First-principles data

With MACE-MPA-0 (machine-learned potential), we obtain for Ge<sub>2</sub>IrPt (Pmc2<sub>1</sub>, orthorhombic) a volume of 16.3 Å³ per atom.
Calculations on Pd2PtRuSi4 (No. 6) with BLYP yield a volume of 15.9 Å³ per atom.
Calculations on potassium telluride (K<sub>2</sub>Te) (Fm-3m, cubic) with SCAN yield a volume of 45.1 Å³ per atom. In experiments on it, the volume is 45.15 Å³/atom (diffraction).
With r²SCAN, we obtain for GeSb<sub>2</sub>Se<sub>2</sub>Te<sub>2</sub> (Imm2, orthorhombic) a volume of 30.3 Å³ per atom.
Calculations on LiMo3O4 (Cmmm) (at 20 GPa) with r²SCAN yield a volume of 8.9 Å³ per atom.
With GFN1-xTB (tight binding), we obtain for GeHfN<sub>8</sub>Si<sub>4</sub> (F-43m, cubic) a volume of 9.9 Å³ per atom.
With PET-OMAD-S (machine-learned potential), we obtain for GePdSi (P4/nmm, tetragonal) a volume of 15.9 Å³ per atom.
Calculations on GeSi<sub>5</sub> (P3m1, trigonal) with PET-MAD-S 1.6 (machine-learned potential) yield a volume of 20.6 Å³ per atom.
Calculations on Sn2GeSi3N8 (Pm) with PET-OMat-S (machine-learned potential) yield a volume of 12.8 Å³ per atom.
Calculations on CsReN2F2 (C2/c) (+2% uniaxial strain along [100]) with GGA-PBEsol yield a volume of 18.9 Å³ per atom.
With GGA-PBEsol, we obtain for GeMoSi<sub>3</sub>Zr (Amm2, orthorhombic) a volume of 15.1 Å³ per atom.
Calculations on CrMoN<sub>4</sub>W<sub>2</sub> (P3m1, trigonal) (-1% biaxial strain in the (10-10) plane) with GGA-PBE (remark: doubtful) yield a volume of 9.6 Å³ per atom.
With GGA-PBE, we obtain for Be<sub>3</sub>Na<sub>2</sub>S<sub>4</sub> (P-6m2, hexagonal) a volume of 20.2 Å³ per atom.
Calculations on ordered Hf<sub>0.6</sub>Ti<sub>0.4</sub>N (I4/mmm, tetragonal) with PET-OMat-S (machine-learned potential) yield a volume of 11.0 Å³ per atom.
Calculations on ordered AlP<sub>0.2</sub>Sb<sub>0.8</sub> (R3m, rhombohedral) with PET-OMAD-S (machine-learned potential) yield a volume of 27.2 Å³ per atom.
With SevenNet-l3i5 (machine-learned potential), we obtain for B<sub>2</sub>C<sub>2</sub>Cd<sub>3</sub>Ge<sub>3</sub> (P-6m2, hexagonal) (at 1.5 GPa) a volume of 15.3 Å³ per atom.